- ordered Si2.75Ge0.25N4 [P1, #1]: PBE+D3(BJ) (remark: doubtful: it includes the strain energy of another functional's geometry) ΔHf -1.08 eV/atom
- Ti6CN5 [C2/m, #12], +2.25% biaxial strain parallel to (100), zero out-of-plane strain: r2SCAN nearest-neighbor distance averaged over all atoms 2.129 Å, minimum distance from N to its nearest neighbors 2.143 Å, longest N–neighbour distance in the first coordination sphere 2.221 Å
- Li4Ti5Ni3O16 [Cm, #8]: PBE+U total magnetic moment per atom 0.14 μ_B/atom
- PbCO3 [R3m, #160]: PBEsol (remark: without LO-TO splitting) highest-frequency Γ mode without LO–TO splitting 1365 cm^-1; vs experiment: PbCO3 (Pnma): highest zone-centre phonon 1477 cm⁻¹ (298 K, Raman spectroscopy)
- NaFeO2 [C2/m, #12]: HSE06 calculated bandgap energy 2.77 eV
- LaY4N5 [R-3m, #166], (0001) in-plane biaxial strain of +2%: r2SCAN calculated bandgap energy 0.52 eV
- Ta2CS [R-3m], -3.6% biaxial strain in the (10-10) plane, other dimensions held: PET-OMAD-S (machine-learned potential) lowest ω_opt(Γ) (< 0 if imaginary) 155.7 cm^-1
- Hf2ZrO6 [Immm]: LDA (remark: doubtful: it includes the strain energy of another functional's geometry) ΔHf -3.90 eV/atom
- ordered Ba0.5Sr0.5Hf0.5Ti0.5O3 [Pmmm, #47], (100) in-plane biaxial strain of +1%: PBEsol harmonic mean of the directional hole effective masses 1.287 m_e, E_strain 3.052 meV atom⁻¹, mean in-plane stress σ∥ (positive = tensile) 3.682 GPa
- VMo4 [Fmmm, #69], uniaxial strain ∥ [100]: -4.5%, transverse dimensions constant: PBE nearest-neighbor distance averaged over all atoms 2.624 Å, minimum distance from Mo to its nearest neighbors 2.588 Å, longest Mo–neighbour distance in the first coordination sphere 3.160 Å
- Ga2Al2GeO8 [C2/m, #12], in the unit cell of Ga2Al2SiO8: HSE06@PBE calculated direct band gap 5.511 eV
- CoAl2 [P-3m1, #164]: PBEsol mean density of states in a window of roughly ±0.2 eV centred on EF 0.604 states/eV per atom, Fermi velocity averaged over the Fermi surface 4.635 10⁵ m/s, spin polarization ratio near the Fermi energy -5.61 %, Voigt–Reuss–Hill shear modulus 60.37 GPa, VRH Young's modulus 155.9 GPa, elastic modulus C11 199.6 GPa
- 4H-SiC [P63mc], started as P63mc: r2SCAN (remark: doubtful: it includes the strain energy of another functional's geometry) relative energy E_rel (reference: P3m1 structure) -0.78 meV atom⁻¹
- defect chalcopyrite HgAl2Se4, (110) in-plane biaxial strain of +1.5%: PBEsol static relative permittivity 11.6
- Ba2ZrSnO6 [P4/mmm, #123]: PBE effective mass of electrons 0.39 m_e
- rutile CoF2: PBEsol+U calculated bandgap energy 3.90 eV